{"formula": "monoclinic InGa2P2As", "sg": "Cm", "xc": "DFT-PBEsol", "longitudinal speed of sound in a polycrystal [km/s]": 5.184, "transverse speed of sound in a polycrystal [km/s]": 2.953, "elastic Debye temperature [K]": 345.7}
{"formula": "orthorhombic ordered Al0.75In0.25P0.25As0.5Sb0.25", "sg": "Pmm2", "xc": "MACE-MPA-0 (machine-learned potential)", "longitudinal speed of sound in a polycrystal [km/s]": 5.117, "transverse speed of sound in a polycrystal [km/s]": 2.689, "elastic Debye temperature [K]": 304.3}
{"formula": "cubic ordered In0.25Ga0.75Sb", "sg": "P-43m", "xc": "PET-OMAD-S (machine-learned potential)", "longitudinal speed of sound in a polycrystal [km/s]": 3.805, "transverse speed of sound in a polycrystal [km/s]": 2.116, "elastic Debye temperature [K]": 225.8}
{"formula": "zinc-blende GaN", "sg": "F-43m", "xc": "PET-OMat-S (machine-learned potential)", "longitudinal speed of sound in a polycrystal [km/s]": 7.204, "transverse speed of sound in a polycrystal [km/s]": 4.233, "elastic Debye temperature [K]": 614.4, "experiment": "GaN (P63mc): longitudinal speed of sound = 7.8 km/s (from the single-crystal elastic constants), transverse speed of sound = 4.44 km/s (from the single-crystal elastic constants), Debye temperature = 600 K (298 K)"}
{"formula": "cubic ordered AlAs0.25P0.75", "sg": "P-43m", "xc": "PET-OMAD-S+D3(BJ) (machine-learned potential)", "longitudinal speed of sound in a polycrystal [km/s]": 6.994, "transverse speed of sound in a polycrystal [km/s]": 3.792, "elastic Debye temperature [K]": 460.4}
{"formula": "triclinic ordered BeZn1.5Cd0.5Te3", "sg": "P1", "xc": "DFT-PBEsol", "longitudinal speed of sound in a polycrystal [km/s]": 3.891, "transverse speed of sound in a polycrystal [km/s]": 2.133, "elastic Debye temperature [K]": 236.9}
{"formula": "β-SiC", "xc": "PET-OMAD-S (machine-learned potential)", "longitudinal speed of sound in a polycrystal [km/s]": 11.74, "transverse speed of sound in a polycrystal [km/s]": 7.330, "elastic Debye temperature [K]": 1103, "experiment": "longitudinal speed of sound = 11.2 km/s (cubic), Debye temperature = 1200 K (3C, quoted as acoustic-phonon Debye temperature, approximate); SiC (phase not stated): transverse speed of sound = 7485 m/s, or 7.485 km/s (ceramic)"}
{"formula": "zinc-blende AlAs", "sg": "F-43m", "xc": "r²SCAN+D3(BJ)", "longitudinal speed of sound in a polycrystal [km/s]": 6.100, "transverse speed of sound in a polycrystal [km/s]": 3.482, "elastic Debye temperature [K]": 407.8, "experiment": "longitudinal speed of sound = 5.7 km/s (approximate, derived from GaAs/AlAs superlattice line frequencies with elastic model, along growth axis, Raman folded acoustic phonons), Debye temperature = 417 K (sphalerite)"}